First-principles data

compound & symmetry & method & remark & formation energy [eV per atom] & experimental value \\
\hline
TaW$_{2}$Co$_{2}$ & I4/mmm & MACE-MPA-0 (machine-learned potential) & - & 0.09 & - \\
KSbSTe & Pmm2 & PET-OMat-S (machine-learned potential) & doubtful: it includes the strain energy of another functional's geometry & -0.37 & - \\
Cr$_{2}$AlB$_{2}$ MAB phase & - & AM05 & doubtful: it includes the strain energy of another functional's geometry & -0.51 & - \\
NbTiAlC & P$\bar{6}$m2 & PET-OMAD-S (machine-learned potential) & - & -0.69 & - \\
cubic cesium lead fluoride & Pm$\bar{3}$m & PBEsol & - & -2.50 & - \\
Ta4NbVC2N4 & P3m1 & rSCAN & doubtful: it includes the strain energy of another functional's geometry & -0.99 & - \\
ordered Hf$_{0.5}$Ti$_{0.5}$O$_{2}$ & Pmmn & PBEsol & - & -3.31 & HfTiO4 (orthorhombic alpha-PbO2 type, disordered, Pbcn): formation enthalpy = -2034 kJ/mol, or -3.513 eV/atom (powder, 298 K, oxide-melt solution calorimetry with tabulated oxide enthalpies) \\
Sc2YN3 & I4/mmm & PBE & - & -1.79 & - \\
AlNO$_{4}$ & P3$_{2}$21 & PBE & doubtful: it includes the strain energy of another functional's geometry & -0.92 & - \\
Ti$_{2}$NbAl$_{5}$ & Pmm2 & PBE & doubtful: it includes the strain energy of another functional's geometry & -0.39 & - \\
HfGeO4 & P-421m & PBE & - & -2.47 & - \\
TaNbP2 & Imm2 & LDA & - & -1.07 & - \\
W$_{2}$Mo$_{2}$S$_{3}$Se$_{5}$ & P3m1 & PBEsol & doubtful: it includes the strain energy of another functional's geometry & -0.73 & - \\
rock salt zinc telluride & - & AM05 & - & -0.12 & ZnTe (F-43m): formation enthalpy = -0.6177 eV/atom (experimental value from handbooks) \\
ScSb$_{2}$S$_{4}$I & P4/mmm & PBEsol & - & -0.65 & - \\
hafnium disilicide (HfSi$_{2}$) & P6/mmm & MACE-MPA-0 (machine-learned potential) & - & -0.16 & - \\
InGaN2 & Pmmn & rev-vdW-DF2 & - & -0.08 & - \\
cobalt metastannate (CoSnO$_{3}$) & R$\bar{3}$ & PBEsol & not the ground state & -1.24 & - \\
Sr$_{2}$ZrTiO$_{6}$ & P4mm & RPBE & doubtful: it includes the strain energy of another functional's geometry & -2.98 & - \\
K$_{2}$LiLuCl$_{6}$ & R$\bar{3}$m & r²SCAN & - & -2.34 & - \\
Cu$_{2}$V$_{3}$S$_{6}$Te & P$\bar{6}$2m & r²SCAN & - & -0.79 & - \\
K$_{4}$CrPtF$_{12}$ & R$\bar{3}$m & PBEsol & doubtful: it includes the strain energy of another functional's geometry & -2.45 & - \\
Pd$_{4}$Pt$_{2}$Si$_{3}$ & Amm2 & PBE & doubtful: it includes the strain energy of another functional's geometry & -0.69 & - \\
Bi$_{5}$SbSe$_{2}$Te$_{7}$ & P3m1 & r2SCAN+rVV10 & - & -0.28 & - \\
Ni$_{2}$CuAl & P3m1 & PET-OMat-S (machine-learned potential) & - & -0.34 & Ni2CuAl (alloy, Pm-3m): formation enthalpy = -155.6 kJ/mol (high-temperature direct reaction calorimetry) \\
Li$_{2}$Bi$_{2}$Se$_{3}$S & Imm2 & LAK & doubtful: it includes the strain energy of another functional's geometry & -0.69 & - \\
Sn2O3 & Cmcm & rev-vdW-DF2 & - & -1.57 & - \\
CoNiSi$_{4}$ & R$\bar{3}$m & r²SCAN & doubtful: it includes the strain energy of another functional's geometry & -0.42 & - \\
Ni$_{2}$AgSn & F$\bar{4}$3m & RPBE & - & 0.17 & - \\
In$_{4}$NP$_{2}$Sb & P$\bar{4}$m2 & LAK & doubtful: it includes the strain energy of another functional's geometry & -0.18 & - \\
La$_{2}$TiVO$_{6}$ & Fm$\bar{3}$m & PBEsol & doubtful & -3.16 & - \\
Pb3ZrSn2O9 & P4mm & PBEsol & - & -1.81 & - \\